First-principles data

## Co2NiAl3 (P4/mmm, #123)
r2SCAN results
formation energy from the elements: -0.60 eV per atom

## Lu3O (P6_3/mcm, #193), +1.6% biaxial strain in the (10-10) plane, other dimensions held
r2SCAN results
mean nearest-neighbor separation: 2.378 Å
min. Lu–1NN distance: 2.370 Å
largest Lu–ligand distance in the first coordination shell: 2.402 Å

## BaMn2As2 (I4/mmm, #139), +1% biaxial strain in the (100) plane
MACE-MPA-0 (machine-learned potential) results
energy difference ΔE with respect to the unstrained lattice: 1.588 meV/atom
average in-plane stress (tensile positive): 1.205 GPa

## ordered AlAs0.8Sb0.2 (Imm2, #44), +3.6% biaxial strain in the (001) plane
GFN1-xTB (tight binding) results
energy difference ΔE with respect to the unstrained lattice: 11.16 meV/atom
average in-plane stress (tensile positive): 2.038 GPa

## SnAu2SbBi2 (Cm, #8), at 3 GPa
r2SCAN results
calculated VBM–CBM gap: 0.00 eV

## CrIr3Ru2 (Amm2, #38), -1% uniaxial strain along [010]
PBEsol results
volume: 13.3 Å3/atom

## ordered ZrPtS1.5Se2.5 (Pm, #6)
r2SCAN+rVV10 results
volume: 22.5 Å3/atom

## C4H11NO2 (P2_1/c, #14), at 4.5 GPa
rVV10 results
remark: doubtful: two programs disagree under rVV10
reciprocal of the direction-averaged inverse hole effective mass: 1.698 mₑ

## Cu2Zn2F7 (C2/m, #12), on the lattice of Ag2Zn2F7
HSE06 results
maximum spin magnetic moment on a single atom: 0.468 Bohr magnetons

## ZrPt2SSe5 (P3m1, #156)
r2SCAN+rVV10 results
formation energy from the elements: -0.82 eV per atom

## ordered Ga0.4Al0.6P (Cm, #8), +1.5% uniaxial strain along [100]
r2SCAN0 results
calculated VBM–CBM gap: 3.02 eV

## C12H12N2Te2 (P-1, #2)
PET-OMAD-S+D3(BJ) (machine-learned potential) results
volume: 10.6 Å3/atom
experiment: volume 11.63 Å³/atom (93 K, diffraction)